Simulation summary

## monoclinic Ag₂CdSiS₂Se₂ [C2], +1.6% biaxial strain in the (001) plane
mBJ results
hole mass (harmonic mean over directions): 1.329 m_e

## tetragonal Ca₂CuInO₃S [P4/nmm]
PBEsol results
onset of strong absorption (10 per μm): 2.715 eV
reflectance at 589 nm: 20.37 %
refractive index at 589 nm: 2.632
extinction coefficient at 589 nm: 0.173
refractive index at 193 nm: 2.439
extinction coefficient at 193 nm: 1.575

## orthorhombic Ta₂OsIr₂NiZn₂ [C222], C222 order
BEEF-vdW results
remark: doubtful: it includes the strain energy of another functional's geometry
energy of formation: -0.35 eV per atom

## trigonal SrPbV₂O₈ [P3̄]
HSEsol results
computed smallest direct gap: 3.872 eV

## monoclinic Bi₃GaS₃Te₃ [Pm]
r2SCAN+rVV10 results
shortest distance from Te to its first shell of neighbours: 2.674 Å
longest distance from Te to its first shell of neighbours: 3.054 Å

## monoclinic CaK₂I₄ [C2/m]
r2SCAN results
remark: doubtful
mean electron mass: 0.75 electron masses

## CuHg2AlSe4 [Cm], +1% uniaxial strain along [001]
PBEsol results
energy relative to the unstrained cell: 0.332 meV/atom
uniaxial stress, positive in tension: 0.457 GPa

## tetragonal CrCuAl [I4mm]
MACE-MPA-0 (machine-learned potential) results
remark: not the ground state; doubtful: it relaxed to a cell whose proportions differ from the given one's by over 8%; without LO-TO splitting
top optical phonon: 288 cm⁻¹

## cubic SrGeCl₆ [Fm3̄m]
DD-RSH-CAM results
computed band gap: 5.34 eV

## NbFeAs [P-62m]
r2SCAN results
remark: not the ground state; doubtful: it relaxed to a cell whose proportions differ from the given one's by over 8%
longitudinal speed of sound in a polycrystal: 5.829 km/s
transverse speed of sound in a polycrystal: 3.028 km/s
elastic Debye temperature: 413.3 K

## tetragonal UWN₄ [P4/mmm]
HSE12 results
remark: without LO-TO splitting
top optical phonon: 804 cm⁻¹

## tetragonal SrLaScO₄ [I4mm]
TPSS results
mean electron mass: 0.70 electron masses

## SiH4 [I-43m], -1.6% biaxial strain in the (111) plane
HSE06+BSE results
binding energy of the lowest direct exciton: 1.882 eV
energy of the lowest bright exciton: 6.391 eV
refractive index at 589 nm with excitons: 1.737

## orthorhombic STO [Amm2]
rigid-ion Morse (force field) results
remark: doubtful
volume: 12.1 Å³ per atom
experiment: SrTiO3 (Pm-3m): volume 11.91 Å³/atom (diffraction)

## orthorhombic HfRhPb [Pnma]
PBEsol results
density of states within about 0.4 eV of the Fermi level: 0.554 states/eV per atom
shear modulus (Hill average): 40.18 GPa
Young's modulus (Hill average): 107.9 GPa
Poisson's ratio (Hill average): 0.343
longitudinal speed of sound in a polycrystal: 3.497 km/s
transverse speed of sound in a polycrystal: 1.710 km/s

## tetragonal SrCuMnGe₂ [I4̄m2], +3% uniaxial strain along [001], other dimensions held
r2SCAN results
net moment: 0.80 μB per atom

## orthorhombic Zr₂NbWS₈ [Imm2]
HSE06+D3(BJ) results
energy of formation: -1.33 eV per atom

## cubic Ba₂PtFeZn₆ [Fm3̄m]
MGGAC results
density of states within about 0.2 eV of the Fermi level: 0.486 states/eV per atom

## AlGaNb2O8 [Cm], +1% uniaxial strain along [001]
PET-MAD-S 1.6+D3(BJ) (machine-learned potential) results
energy relative to the unstrained cell: 0.809 meV/atom
uniaxial stress, positive in tension: 2.162 GPa

## rhombohedral silver thiogallate [R3̄m]
SCAN0 results
volume: 20.0 Å³ per atom
experiment: AgGaS2 (I-42d): volume 21.30 Å³/atom (diffraction)

## rhombohedral Ir₂Pt₃Cu₂ [R3m]
PBEsol results
volume: 13.8 Å³ per atom

## triclinic Cu₃AgAl₃ [P1], P1 order with 50% unlike pairs
PBEsol results
volume: 13.6 Å³ per atom

## Cu4In3 [I4/mmm]
PBEsol results
energy of formation: 0.08 eV per atom

## monoclinic Cd₃Mg₂STe₄ [Cm]
r2SCAN results
elastic Debye temperature: 183.3 K

## ScCsSe2 [R-3m]
PBEsol results
computed smallest direct gap: 1.911 eV

## hexagonal TlIrS₂ [P6₃/mmc]
PET-OMat-S (machine-learned potential) results
elastic constant C44: 14.31 GPa
Poisson's ratio (Hill average): 0.329
longitudinal speed of sound in a polycrystal: 3.070 km/s
transverse speed of sound in a polycrystal: 1.550 km/s
elastic Debye temperature: 187.3 K

## orthorhombic CrHfTaC₃ [Imm2]
SevenNet-0 (machine-learned potential) results
bulk modulus: 263 GPa

## tetragonal VPt₅Ag₂ [I4/mmm]
PBEsol results
density of states within about 0.2 eV of the Fermi level: 1.066 states/eV per atom
shear modulus (Hill average): 79.73 GPa
Young's modulus (Hill average): 213.6 GPa
elastic constant C11: 311.8 GPa
elastic constant C12: 189.7 GPa
elastic constant C13: 178.3 GPa

## rhombohedral iron carbide [R3̄c]
MVS results
net moment: 1.78 μB per atom
experiment: Fe3C (cementite, Pnma): saturation moment per atom 1.2 μB (291 K, average per Fe atom at 18 C)

## VAg5 [P2/m], at 1.5 GPa
PBEsol results
net moment: 0.00 μB per atom

## trigonal GaAlPSb [P3m1], +3.38% shear strain between [0001] and [11-20]
r2SCAN results
remark: without LO-TO splitting
top optical phonon: 423 cm⁻¹

## tetragonal Ni₅GaAs [P4/mmm]
r2SCAN results
density of states within about 0.2 eV of the Fermi level: 0.205 states/eV per atom